SiGe (space group P-3m1), under biaxial strain of +1.2% in the (0001) plane
functional: DFT (PBEsol)
lowest zone-centre optic mode frequency (negative when imaginary): 47.39 1/cm

RuCuAg (space group I4mm)
functional: DFT (r2SCAN)
DOS within ~0.2 eV of E$_{F}$: 0.848 states/eV per atom
⟨v$_{F}$⟩: 4.095 10⁵ m/s

YScSi$_{2}$O$_{7}$ (space group C2), 100% unlike-species pairs, C2 ordering
functional: HSE03
theoretical E$_{g}$: 6.44 eV

RhCo$_{4}$Ni$_{2}$ (space group R3m)
functional: DFT (PBE)
DOS within ~0.2 eV of E$_{F}$: 1.253 states/eV per atom
electron spin polarization in an energy window around E$_{F}$: -62.80 %
max. atomic spin moment m$_{s}$: 1.870 Bohr magnetons

ZrSSe, sheet
functional: HSE03
EA: 5.06 eV

Ca4SnPbO8 (space group P2/m), -1% biaxial strain in the (100) plane
functional: DFT (r2SCAN)
longest O bond length in the first coordination shell: 2.515 angstrom
strain perpendicular to the (100) plane: 0.583 %

LaYAl$_{2}$O$_{6}$ (space group I-42m)
functional: AM05
CBM effective mass: 0.64 mₑ

Mo$_{4}$S$_{3}$Se$_{4}$Te (space group Pm)
functional: rev-vdW-DF2
formation enthalpy: -0.75 eV/atom

GeTiO3 (space group P4mm)
functional: PET-MAD-S 1.6 (machine-learned potential)
atomic volume: 12.8 Å^3/atom

kyawthuite (BiSbO4) (space group C2/c), +2% biaxial strain in the (001) plane
functional: DFT-LDA
theoretical smallest direct gap: 2.492 eV

NbSb$_{2}$ (space group C2/m), under biaxial strain of -2.4% in the (010) plane
functional: PET-OMAD-S (machine-learned potential)
atomic volume: 21.6 Å^3/atom
experimental value: unstrained NbSb2 (C2/m): volume = 22.35 Å³/atom (diffraction)

MnCo3PtNi3 (space group P-4m2)
functional: vdW-DF-cx
formation enthalpy: 0.00 eV/atom